Simulation summary

1. Gd3ZrBi5 (P63/mcm): PBE+U a-axis length 9.618 angstrom, lattice parameter c 6.516 angstrom
2. Ca2BiTaO6 (I4/m): PBE computed minimum vertical band gap 2.549 eV
3. FeCoPdCu (Pmmm), (001) biaxial strain, ε = +1.5%: PBEsol density of electronic states g(E) within roughly 0.2 eV on either side of the Fermi level 0.860 states/eV per atom, mean magnitude of the group velocity on the Fermi surface 2.844 10⁵ m/s, electron spin polarization in an energy window around EF -62.98 %, largest atomic spin magnetic moment 2.939 Bohr magnetons, strain energy 4.375 meV atom⁻¹, average in-plane normal stress (+ tensile, − compressive) 3.813 GPa
4. Sc2AlN3 (R3): r²SCAN computed minimum vertical band gap 2.688 eV
5. tungsten trisulfide (Pm-3m), P = 4 GPa: PBEsol cell volume per atom 24 Å3/atom
6. SnGeBi2Te5 (P1), ordered P1 structure with 56% unlike-atom pairs: PBEsol ΔE vs. Cm order -0.510 meV atom⁻¹
7. HgBr (I4/mmm), +1.12% shear strain between [110] and [001]: r²SCAN+D3(BJ) (remark: doubtful: the k-points may have missed a band edge, or a crossing of bands) computed Eg 2.2 eV
8. Mg4GeSiO8 (F-43m): PBEsol harmonic average of the effective mass of holes over crystal directions 2.071 m_e, VRH shear modulus G 109.3 GPa, Young's modulus (Voigt–Reuss–Hill average) 271.8 GPa, elastic modulus C11 301.1 GPa, elastic modulus C12 113.6 GPa
9. Li2BiNbO6 (Fm-3m): r²SCAN formation energy per atom -1.9 eV atom⁻¹
10. Ba2HfPbO6 (P4/mmm), uniaxially strained by +1.2% along [001]: HSE06 computed minimum vertical band gap 1.862 eV
11. Al4HfZrC5 (R3m), (11-20) biaxial strain, ε = -3%: SevenNet-l3i5 (machine-learned potential) strain energy 26.58 meV atom⁻¹, average in-plane normal stress (+ tensile, − compressive) -12.04 GPa
12. AgScF4 (P4/mmm): LDA cell volume per atom 16 Å3/atom
13. germanium monosulfide (R3m), (0001) biaxial strain, ε = -2%: rev-vdW-DF2 lowest optical phonon frequency at Γ (imaginary shown as negative) 147.0 cm⁻¹
14. w-boron nitride, uniaxially strained by +1.5% along [0001]: PBE+D3(BJ) (remark: without LO-TO splitting) highest phonon wavenumber at q = 0 (without LO–TO splitting) 1110 cm⁻¹ [experimental value: unstrained BN (hexagonal, AA' stacking, P63/mmc): highest zone-centre phonon = 1367 cm⁻¹ (infrared spectroscopy)]
15. MoVSe4 (P-6m2): LDA largest atomic spin magnetic moment 0.681 Bohr magnetons
16. Au (Fm-3m): PBE a-axis length 4.155 angstrom, mass per unit volume 18.24 g/cm³, average nearest-neighbor distance 2.938 angstrom, shortest Au–X distance (X in the first shell) 2.938 angstrom, d_max from Au to its first coordination shell 2.938 angstrom [experimental value: a = 4.08 Å (fcc), density = 19.3 g/cm³ (native gold)]